DFT results

Crystal; Symmetry; System; Functional; Remark; Result; experimental value
GaPSSe₃; P1, No. 1; +1.5% biaxial (001) strain at constant perpendicular cell length; r²SCAN; -; "lowest Γ-point phonon frequency excluding acoustic modes (imaginary reported as negative) 58.35 cm-1; mean electronic dielectric constant ε∞ 5.886; long-wavelength index of refraction (isotropic average) 2.426"; -
SrWS4; I41/a; -; GGA-PBEsol; -; "elastic stiffness coefficient c13 28.71 GPa; elastic stiffness coefficient c33 48.71 GPa; elastic stiffness coefficient c44 13.00 GPa; Poisson's ratio (Voigt–Reuss–Hill average) 0.361; longitudinal wave velocity of the polycrystalline aggregate 3.490 km/s; aggregate shear-wave velocity VS 1.629 km/s"; -
TiRhZn; P4mm, No. 99; -; r2SCAN+rVV10; -; enthalpy of formation -0.58 eV atom⁻¹; -
PdNiO₂; R3̄m, No. 166; +1% biaxial (0001) strain at constant perpendicular cell length; GGA-PBEsol; -; lowest Γ-point phonon frequency excluding acoustic modes (imaginary reported as negative) 147.8 cm-1; -
FeIrSi8; Cmmm; -; BEEF-vdW; -; mean atomic volume 15.1 Å^3/atom; -
Te; Cmmm, No. 65; -; rev-vdW-DF2; -; mean atomic volume 32.3 Å^3/atom; Te (P3221): volume = 33.77 Å³/atom (diffraction)
Nb₂GaC MAX phase; -; (101̄0) plane strained biaxially by +0.8%; GAM; -; "DOS within ~0.2 eV of EF 0.408 states/eV per atom; strain-induced change in total energy 1.793 meV/atom; direction-averaged in-plane stress σip (positive for tension) 2.804 GPa"; -
β-Nb₂N; P3̄1m, No. 162; -; r²SCAN; -; "length of lattice vector a 5.299 Å; unit cell dimension c 4.984 Å; density ρ 8.213 g/cm3; average nearest-neighbor distance 2.160 Å; average distance from Nb to its 3 nearest neighbors 2.163 Å"; "a = 5.267, c = 4.988 Å (β); Nb2N (hexagonal close-packed, P63/mmc): density = 8.31 g/cm³"
Al₄NP₃; Amm2, No. 38; -; WC; -; calculated electronic band gap 0.00 eV; -
ScPt₂Cd; I4̄m2, No. 119; -; BEEF-vdW; -; "DOS within ~0.2 eV of EF 0.382 states/eV per atom; avg. Fermi velocity vF 5.378 10⁵ m/s"; -
BaMg₂As₂; I4/mmm, No. 139; -; OFR2; -; mean atomic volume 25.0 Å^3/atom; -
Mg₅ZnO₆; P4̄m2, No. 115; under 3 GPa; GGA-PBEsol; -; calculated Eg (direct) 2.427 eV; -
Al4Sn; I4/m; -; HSE; -; lowest Γ-point phonon frequency excluding acoustic modes (imaginary reported as negative) 111.3 cm-1; -
Ir₃Ru; Imm2, No. 44; -; SevenNet-0 (machine-learned potential); -; mean atomic volume 14.4 Å^3/atom; -
CaNiCu₄; P6̄m2, No. 187; -; HSE; -; DOS within ~0.2 eV of EF 0.244 states/eV per atom; -
BaPd₂Sn; C2/m, No. 12; -; MS1; -; DOS within ~0.4 eV of EF 0.540 states/eV per atom; -
CaYNi₂; P4/mmm, No. 123; same cell size and shape as CaYPt₂; HSE; -; "DOS within ~0.2 eV of EF 0.517 states/eV per atom; avg. Fermi velocity vF 5.038 10⁵ m/s"; -
Hf2Si; I4/mcm; -1.2% biaxial strain in the (001) plane; HSE; -; "DOS within ~0.2 eV of EF 0.339 states/eV per atom; strain-induced change in total energy 4.996 meV/atom; direction-averaged in-plane stress σip (positive for tension) -3.647 GPa"; -
Sn₃Pb₃S₂Se₄; C2, No. 5; -; N12; -; mean atomic volume 27.2 Å^3/atom; -
Li₆AsO₅I; F4̄3m, No. 216; -; GGA-PBEsol; -; "Poisson's ratio (Voigt–Reuss–Hill average) 0.249; longitudinal wave velocity of the polycrystalline aggregate 5.441 km/s; aggregate shear-wave velocity VS 3.145 km/s; Debye temperature from elastic constants 454.4 K"; -
In3AlN2As2; Cm; -; GGA-PBEsol; without LO-TO splitting; highest phonon wavenumber at q = 0 (without LO–TO splitting) 604 cm-1; -
ZnHgSeTe; P3m1, No. 156; (001) plane strained biaxially by -3%; PET-OMAD-S (machine-learned potential); -; lowest Γ-point phonon frequency excluding acoustic modes (imaginary reported as negative) 14.28 cm-1; -
NaIrTe2; P-3m1; -; r²SCAN; -; calculated Eg (direct) 1.063 eV; -
TaNbCo₄Al₆; I4/mmm, No. 139; +1% biaxial (100) strain at constant perpendicular cell length; HSE; -; "DOS within ~0.4 eV of EF 0.319 states/eV per atom; strain-induced change in total energy 3.224 meV/atom; direction-averaged in-plane stress σip (positive for tension) 3.984 GPa"; -
TiPt₂S₃Se₃; P3m1, No. 156; (0001) plane strained biaxially by -1.5%; r2SCAN+D3(BJ); -; calculated electronic band gap 0.19 eV; -
K₃RbAg₂Sb₂; Pm, No. 6; -; r²SCAN; -; static dielectric constant κ 10.7; -
Rh₂In₂Sn; P3̄m1, No. 164; -; BLYP; without LO-TO splitting; highest phonon wavenumber at q = 0 (without LO–TO splitting) 159 cm-1; -
Ba₂AgAuAs₂; P6̄m2, No. 187; -; GGA-PBEsol; -; incompressibility 56 GPa; -
SrAg₂Se₂; P3̄m1, No. 164; -; BLYP; -; mean atomic volume 27.3 Å^3/atom; -
Pt₇Ni₂; P3̄1m, No. 162; (112̄0) plane strained biaxially by +1.6%; HSE12s; -; calculated electronic band gap 0.00 eV; -
TaNbPt2; C2/m; -; mBEEF; -; DOS within ~0.4 eV of EF 0.759 states/eV per atom; -
ZnGa2SiN4; Pmm2; -; HSE; -; calculated electronic band gap 2.41 eV; -